Simulation summary

Compound  Symmetry  Case  Method  Remark  Result  expt.
Hf6NiSb2  P-62m  -  r2SCAN+rVV10  -  shear modulus 81 GPa; Young's modulus 203 GPa  -
Rb2HfSe3  Cmcm  -  DFT-HSE06  -  computed band gap 2.29 eV  -
Ti3Ta2C4(20-3)  C2/m  -  DFT-r2SCAN  -  surface energy 2.17 J/m2  -
Cu2HgSiTeS3  Cm  -  DFT-HSE06  -  computed least direct gap 1.28 eV; computed band gap with spin-orbit coupling 1.24 eV  -
Ni32B23S  Pm  no spin  DFT-r2SCAN  -  volume 8.3 Å³/atom  -
Cu32Cd15CoO64  P1  -  r2SCAN+U  the magnetic order is undecided  magnetic moment 0.03 μB/atom  -
Cd12Zn3SnSe16  I-43m  -  r2SCAN+rVV10  -  volume 27.6 Å³/atom  -
Mg2ZrIn3  Cmmm  -  DFT-r2SCAN  -  shear modulus 44 GPa; Young's modulus 108 GPa  -
ordered KTe0.5S1.5  P-3  -  r2SCAN+rVV10  -  electrons' least distance to the next band, among the states near their edge 0.00 eV; electron mass in the lightest direction 2.35 mₑ; electron mass in the heaviest direction 2.68 mₑ; distance from the electrons' edge to the other spin's 0.00 eV; electrons' distance to the next band at their edge 0.13 eV; holes' least distance to the next band, among the states near their edge 0.19 eV  -
MnCN2(01-12)  R-3m  -  the study of adsorption in HSE06 (starting from r2SCAN+rVV10's structures)  -  adsorption energy of CO by HSE06 -0.13 eV  -
CaHf(BO3)2  R-3  neutral O vacancy defect  r2SCAN with the RPA's correction  -  energy of a vacancy of O with the RPA's correction 6.84 eV  -
Lu16Bi15IrO48(01-12)  R3  -  DFT-r2SCAN  -  surface energy 0.74 J/m2  -
BaSi  Cmcm  -  r2SCAN+rVV10  -  volume 31.1 Å³/atom  volume = 30.97 Å³/atom (diffraction)
brannerite-type MnV2O6  C2/m  -  DFT-r2SCAN  -  shear modulus 44 GPa; Young's modulus 110 GPa  -
Fe2Ga5  P4/mbm  -  DFT-r2SCAN  -  magnetic moment 0.00 μB/atom  -
In4SnBi4(110)  I4/m  -  DFT-r2SCAN  on (110), C next to In, O to Bi and In  barrier to splitting gaseous CO2 in r2SCAN 1.665 eV; transition-state energy for splitting CO2 in r2SCAN 1.67 eV  -
CaAg2Bi2(001)  P4/nmm  -  DFT-r2SCAN  -  work function 4.50 eV  -
Nb2IrB2(221)  Pnnm  -  DFT-r2SCAN  -  surface energy 2.63 J/m2  -
C6H7NBrCl  Pca2_1  -  DFT-HSE06  -  computed least direct gap 5.10 eV; computed band gap with spin-orbit coupling 4.98 eV  -
Bi2FeO6  P4_2/mnm  -  DFT-r2SCAN  -  formation energy -1.13 eV/atom  -
Sc2Ti2O7  Fd-3m  -  DFT-HSE06  -  volume 10.6 Å³/atom  -
LaCoN3  C2/m  -  DFT-r2SCAN  -  bulk modulus 81 GPa  -
TiN(100)  -  -  r2SCAN+rVV10  -  work function 2.81 eV  TiN (Fm-3m): work function = 3.75 eV
Ac3Mg2Au3In  Amm2  -  DFT-r2SCAN  -  magnetic moment 0.00 μB/atom  -